DFT results

LDA gives In₃AlN₃P (space group P3m1, #156) a calculated band gap of 0.00 eV.
r²SCAN predicts that TlSe-type InGaSe₂ (space group I4/mcm, #140) (biaxially strained by +2.4% in the (001) plane) has a volume of 27.1 Å³/atom.
MACE-MPA-0 (machine-learned potential) predicts that L12 lanthanum tristannide (space group Pm3̄m, #221) has a volume of 27.7 Å³/atom. As measured, it has a volume of 27.34 Å³/atom (diffraction).
MS-PBEl predicts that Fe₆CoSi₇ (space group P4/mmm, #123) (remark: doubtful: it includes the strain energy of another functional's geometry) has an energy of formation of -0.45 eV/atom.
PBEsol gives NbV8Mo (space group C2/m) (remark: without LO-TO splitting) a top optical phonon of 271 cm-1.
PET-OMAD-S (machine-learned potential) predicts that SnSi₅C₂ (space group Pmm2, #25) (+1.8% shear deformation between [010] and [100]) has an energy relative to the unstrained cell of 1.171 meV/atom and a shear stress of 1.357 GPa.
r²SCAN predicts that GdAgOTe (space group P4/nmm, #129) has a shear modulus (Hill average) of 36.85 GPa, a Young's modulus (Hill average) of 94.96 GPa, an elastic constant C11 of 144.2 GPa, an elastic constant C12 of 52.39 GPa, an elastic constant C13 of 47.27 GPa and an elastic constant C33 of 102.1 GPa.
r²SCAN gives SiPd₂ (space group I4/mmm, #139) (+2.25% shear deformation between [100] and [001]) a mean distance to the nearest neighbour of 2.487 Å and a shortest distance from Pd to its first shell of neighbours of 2.487 Å.